Simulation summary

## AlSb [F-43m]
PW91 results
cell volume per atom: 30.0 Å3/atom
measured: volume = 28.86 Å³/atom (diffraction)

## CuCdAlO3 [P3m1]
DFT (PBEsol) results
cell volume per atom: 10.5 Å3/atom